Simulation summary

- ordered PbTe$_{0.75}$Se$_{0.25}$ (Pm$\bar{3}$m), uniaxially strained by +2% along [110]: DFT (PBEsol) volume per atom 32.2 Å³/atom
- R-niobium pentoxide: MACE-MPA-0+D3(BJ) (machine-learned potential) volume per atom 14.2 Å³/atom [experiment: volume 14.64 Å³/atom (diffraction)]
- Cu2PbPAs (P4mm), at 2 GPa: DFT (PBE) relative volume variation -3.321 %
- InAlPAs (Pmm2), at 1 GPa: HSE06 hybrid DFT calculated energy band gap 1.68 eV
- Al1 In1 N5 Sc3 (R3m): PET-OMat-S (machine-learned potential) incompressibility 195 GPa
- Li3Bi (P63/mmc): GW (G0W0 from PBE) calculated energy band gap 0.80 eV [experiment: Li3Bi (Fm-3m): band gap 0.7 eV (thermal gap)]
- Sb2S3, sheet, +1.6% uniaxial strain along a shortest lattice vector: BLYP ionization potential (IP) 5.74 eV
- ordered PdGe$_{0.5}$Si$_{0.5}$ (P2$_1$), biaxially strained by -2.4% in the (001) plane: DFT (PBEsol) density of states within about 0.2 eV of the Fermi energy 0.297 states/eV per atom, energy difference ΔE with respect to the unstrained lattice 5.483 meV/atom, mean in-plane stress σ$_∥$ (positive = tensile) -2.559 GPa
- ordered Ga$_{0.5}$Al$_{1.5}$O$_3$ (Cm): DFT (PBEsol) conduction-band effective mass 0.35 m₀
- O3 Ti1 Y1 (Pm$\bar{3}$m): DFT (PBE) volumetric mass density 5.224 g/cm^3, nearest-neighbor distance averaged over all atoms 2.104 Å, unit-cell parameter a 3.887 Å, mean bond length between the Ti site and its 6 nearest neighbours 1.944 Å
- SbVC2 (R3m): DFT-LDA lowest ω$_{opt}$(Γ) (< 0 if imaginary) 96.93 cm⁻¹
- Ga1 Se1 Te1 Tl1 (Ama2): MACE-MPA-0 (machine-learned potential) maximum phonon frequency at Γ (simulation cell) 227.5 cm⁻¹, relative energy vs. Ima2 ordering 0.287 meV/atom
- C2 In2 La3 Zr3 (P$\bar{4}$m2): r2SCAN meta-GGA volumetric mass density 6.701 g/cm^3, nearest-neighbor distance averaged over all atoms 2.587 Å, unit-cell parameter a 4.877 Å, lattice constant c 9.835 Å, mean bond length between the La site and its 2 nearest neighbours 2.541 Å
- Ag1 Br1 Cl1 Li1 (P4/mmm), biaxially strained by +1.2% in the (100) plane: MACE-MPA-0 (machine-learned potential) lowest ω$_{opt}$(Γ) (< 0 if imaginary) -176.1 cm⁻¹
- Tl2Ba2CuO6 (I4/mmm), +3% biaxial strain in the (100) plane: DFT (PBEsol) density of states within about 0.4 eV of the Fermi energy 0.117 states/eV per atom
- ScBN2 (P-62m), on the lattice of AlBN2: rev-vdW-DF2 nearest-neighbor distance averaged over all atoms 1.529 Å, mean bond length between the Sc site and its 3 nearest neighbours 1.888 Å
- ordered Cd$_{0.5}$Hg$_{0.5}$Se (P3m1), biaxially strained by -1.5% in the (11$\bar{2}$0) plane: PET-MAD-S 1.6 (machine-learned potential) energy difference ΔE with respect to the unstrained lattice 2.404 meV/atom, mean in-plane stress σ$_∥$ (positive = tensile) -0.879 GPa
- Cd3 Se2 Te2 Zn1 (Cmm2), biaxially strained by +1% in the (010) plane: Stillinger-Weber (force field) volume per atom 29.7 Å³/atom
- Hf1 Si2 Ta1 (Pmmm): MACE-MPA-0 (machine-learned potential) volume per atom 16.6 Å³/atom
- B2 C3 Dy3 V2 (I4/mmm): DFT (PBE) unit-cell parameter a 3.565 Å, lattice constant c 22.01 Å
- TiSi2GeO8 (P-1), on the lattice of SnSi2GeO8: mBJ (remark: doubtful) conduction-band effective mass 3.17 m₀
- CdZnBi4 (F222): vdW-DF-cx (remark: doubtful) density of states within about 0.2 eV of the Fermi energy 0.141 states/eV per atom
- Re3 S4 Se4 Sn1 (Pmm2): PBE+D3(BJ) E$_f$ -0.27 eV per atom
- Al1 Bi3 Ga3 P1 (Cm): DFT (PBE) (remark: doubtful) density of states within about 0.2 eV of the Fermi energy 0.086 states/eV per atom
- Mo1 S3 Te1 Ti1 (P3m1): revPBE total magnetic moment per atom 0.05 μB/atom
- zinc-blende GeC (F-43m), -2.25% biaxial strain in the (110) plane: DFT (PBEsol) direction-averaged hole mass m$_h$ (harmonic mean) 0.360 m₀, energy difference ΔE with respect to the unstrained lattice 18.18 meV/atom, mean in-plane stress σ$_∥$ (positive = tensile) -11.11 GPa
- ordered CdTe$_{0.5}$S$_{0.5}$ (P$\bar{4}$m2): Stillinger-Weber (force field) volume per atom 29.1 Å³/atom
- Al2 La1 O6 Y1 (P4/mmm), strained +0.75% in shear between [110] and [001]: HSE06@PBE calculated E$_g$ (direct) 5.021 eV
- IrRu3 (R-3m): DFT (PBEsol) (remark: doubtful: it includes the strain energy of another functional's geometry) E$_f$ 0.07 eV per atom
- Nb4CNS2 (P-3m1), +3.6% shear strain between [1-100] and [0001]: RPBE density of states within about 0.2 eV of the Fermi energy 0.554 states/eV per atom
- Ni1 W1 (P4/mmm): DFT (PBE) (remark: without LO-TO splitting) highest phonon wavenumber at q = 0 (without LO–TO splitting) 223 cm⁻¹
- γ-CuBr (F-43m), +1% biaxial strain in the (001) plane: PET-OMAD-S (machine-learned potential) lowest ω$_{opt}$(Γ) (< 0 if imaginary) 137.8 cm⁻¹